With PET-OMat-S (machine-learned potential), we obtain for ZrTiSi4 [C2/m] an energy of formation of -0.58 eV/atom. Calculations on PtBi₂ (platinum dibismuthide) [I4/mmm] with PBEsol yield an energy of formation of -0.12 eV/atom. Measurements on PtSi (Pnma) find a formation enthalpy of -120 kJ/mol (298.15 K). Calculations on MnP-type platinum silicide with PBEsol (remark: doubtful: it includes the strain energy of another functional's geometry) yield an energy of formation of -0.70 eV/atom. With PBE, we obtain for Al₁₂SbP₃As₈ [Cm] an energy of formation of -0.48 eV/atom. With PBE, we obtain for Al₅AsSb₄ [R3m] (remark: doubtful: it includes the strain energy of another functional's geometry) an energy of formation of -0.23 eV/atom. With SCAN, we obtain for FePtSi2 [P21] (remark: doubtful: it includes the strain energy of another functional's geometry) an energy of formation of -0.40 eV/atom. With LDA, we obtain for MgCo₆Si₄Ge₂ [P3m1] (remark: doubtful: it includes the strain energy of another functional's geometry) an energy of formation of -0.38 eV/atom. Calculations on BiSb₃Se₄Te₂ [Pm] with r2SCAN (remark: doubtful: it includes the strain energy of another functional's geometry) yield an energy of formation of -0.22 eV/atom. With BLYP, we obtain for intermetallic Sc₃Pb [I4/mmm] an energy of formation of -0.24 eV/atom. With PBE+D3(BJ), we obtain for HfSSe [P3m1] an energy of formation of -1.52 eV/atom. With PBEsol, we obtain for Al₂B₃N₂P₃ [Cm] an energy of formation of -0.52 eV/atom. Calculations on intermetallic LiCaZr₂Pt₁₂ [I4/mmm] with PBE yield an energy of formation of -0.77 eV/atom. With AM05, we obtain for Ta2WPtSi2Ge2 [Pm] (remark: doubtful: it includes the strain energy of another functional's geometry) an energy of formation of -0.14 eV/atom. With PBE, we obtain for Hf₂SnSiO₈ [Pmm2] an energy of formation of -2.59 eV/atom. Calculations on tin zinc oxide (Sn₇ZnO₈) [Pmm2] with SevenNet-l3i5+D3(BJ) (machine-learned potential) yield an energy of formation of -1.31 eV/atom. With PET-MAD-S 1.6 (machine-learned potential), we obtain for In₃Al₂As₂Sb₃ [R3m] an energy of formation of -0.29 eV/atom. With PBEsol, we obtain for Heusler TiAlRu₂ an energy of formation of -0.73 eV/atom. As measured, Si3N4 (P63/m) has a formation enthalpy of -828 kJ/mol, or -1.226 eV/atom (powder, 298.15 K, fluorine combustion calorimetry). Calculations on β-Si3N4 [P63/m] with PBE+D3(BJ) (remark: doubtful: it includes the strain energy of another functional's geometry) yield an energy of formation of -1.21 eV/atom. Calculations on an atomically thin sheet of lead tin selenide (PbSnSe₃) [R3m] (1L) with vdW-DF-cx (remark: doubtful: it includes the strain energy of another functional's geometry) yield an energy of formation of -0.35 eV/atom. Calculations on ZnSnO₃ (zinc metastannate) [R32] with PBE yield an energy of formation of -1.50 eV/atom. Calculations on Pb₅S₄Se [C2/m] with PBE yield an energy of formation of -0.56 eV/atom. Calculations on tin molybdenum sulfide (SnMoS₄) [Cm] with optB88-vdW (remark: doubtful: it includes the strain energy of another functional's geometry) yield an energy of formation of -0.48 eV/atom. Calculations on LaAlGe (lanthanum aluminum germanide) [I4₁md] with PBE yield an energy of formation of -0.72 eV/atom. Calculations on tantalum niobium phosphide (TaNb₂P₃) [Cc] with WC (remark: doubtful: it includes the strain energy of another functional's geometry) yield an energy of formation of -1.07 eV/atom.